Crystal  Symmetry  Case  Functional  Remark  Result  lab value
ordered In0.6Al0.4P0.6Sb0.4  R3m  -  DFT (PBEsol)  without LO-TO splitting  highest zone-center phonon 421 cm⁻¹  -
Lu4SiGe3O14  R-3m  -  r2SCAN+D3(BJ)  -  theoretical band gap 4.5 eV  -
ordered Cd0.5Zn0.5SiSb0.5P1.5  P1  -  DFT (r2SCAN)  without LO-TO splitting  highest zone-center phonon 467 cm⁻¹  -
calcium magnesium gold silicide (CaMgAu2Si)  I-4m2  -  DFT (PBEsol)  -  resistivity times mean free path, ρλ (along c) 12.20 10⁻¹⁶ Ω m²  -
La4Se3O4  Amm2  -  DFT (r2SCAN)  -  formation energy -3.1 eV per atom  -
beryllium indium aluminum sulfide (BeInAlS4)  I-4  -  DFT (r2SCAN)  -  mean electronic relative permittivity 5.054; long-wavelength refractive index (mean over directions) 2.248; birefringence (extraordinary less ordinary index) -0.035  -
MoP  P-6m2  -1.5% biaxial strain in the (11-20) plane  hybrid DFT (HSE06)  -  volume 14 Å³ per atom  unstrained MoP (P-6m2): volume 14.35 Å³/atom (diffraction)
Ga2Se2S  Cm  -4.5% biaxial strain in the (100) plane  r2SCAN+D3(BJ)  doubtful  volume 21 Å³ per atom  -
MnFe2Ru  I4/mmm  -  DFT (PBEsol)  -  volume 11 Å³ per atom  -
SrPtO3  Cmcm  -  DFT (LDA)  -  formation energy -1.9 eV per atom  -
TaIr2B4  Immm  -  DFT (r2SCAN)  -  lowest optical phonon at the zone centre (negative if imaginary) 64.95 cm⁻¹  -
Ge3Pb11  R3m  -  DFT (r2SCAN)  -  density 7.882 g/cm³; mean distance to the nearest neighbour 2.839 Å; lattice constant a 4.701 Å; lattice constant c 82.47 Å; mean distance from the Pb site to its 4 nearest neighbours 2.931 Å  -
barium strontium antimonide (BaSr2Sb2)  P-3m1  -  DFT (PBEsol)  -  elastic constant C13 23.89 GPa; elastic constant C33 27.25 GPa; elastic constant C44 20.91 GPa; Poisson's ratio (Hill average) 0.284; longitudinal speed of sound in a polycrystal 3.215 km/s; transverse speed of sound in a polycrystal 1.766 km/s  -
Li-Y-Ag compound LiY2Ag  P4/mmm  -  hybrid DFT (HSE06)  -  elastic constant C13 26.76 GPa; elastic constant C33 75.10 GPa; elastic constant C44 29.91 GPa; Poisson's ratio (Hill average) 0.255; longitudinal speed of sound in a polycrystal 4.051 km/s; transverse speed of sound in a polycrystal 2.323 km/s  -
scandium vanadium oxide (ScVO4)  P2/c  -2.4% [010] uniaxial strain, lateral dimensions fixed  DFT (PBEsol)  without LO-TO splitting  highest zone-center phonon 856 cm⁻¹  unstrained ScVO4 (I41/a): highest zone-centre phonon 826.1 cm⁻¹ (powder, Raman)
Ni2BiPTe2  Pm  -  DFT (LDA)  -  density of states within about 0.4 eV of the Fermi level 0.524 states/eV per atom; energy of mixing from NiPTe and NiBiTe in the P3m1 structure 11.56 meV/atom  -
VPd2Cd  Cmmm  -  hybrid DFT (HSE06)  -  theoretical band gap 0.0 eV  -
ordered In0.5Al0.5P0.5Sb0.5  P-4m2  -  DFT (LDA)  -  lowest optical phonon at the zone centre (negative if imaginary) 46.05 cm⁻¹  -
zinc gallium telluride (ZnGa2Te4)  P-42m  -  DFT (LDA)  -  theoretical band gap 0.5 eV  ZnGa2Te4 (phase not stated): band gap 1.35 eV (298 K, structure uncertain)
Zr-Au compound Zr2Au  C2/m  -  hybrid DFT (HSE06)  doubtful: this method may have relaxed the cell to another structure than the given one  density of states within about 0.4 eV of the Fermi level 0.402 states/eV per atom  -
YHBr2  P63/mmc  -  rVV10  -  electron effective mass 0.95 electron masses  -
CaGe  Cmcm  +3% biaxial strain in the (001) plane  MACE-MPA-0 (machine-learned potential)  -  lowest optical phonon at the zone centre (negative if imaginary) 70.20 cm⁻¹  -
InScO3  R3c  -  DFT (r2SCAN)  without LO-TO splitting  highest zone-center phonon 636 cm⁻¹  -
W3Fe5  P4/mmm  at 3 GPa  DFT (PBEsol)  without LO-TO splitting  highest zone-center phonon 280 cm⁻¹  -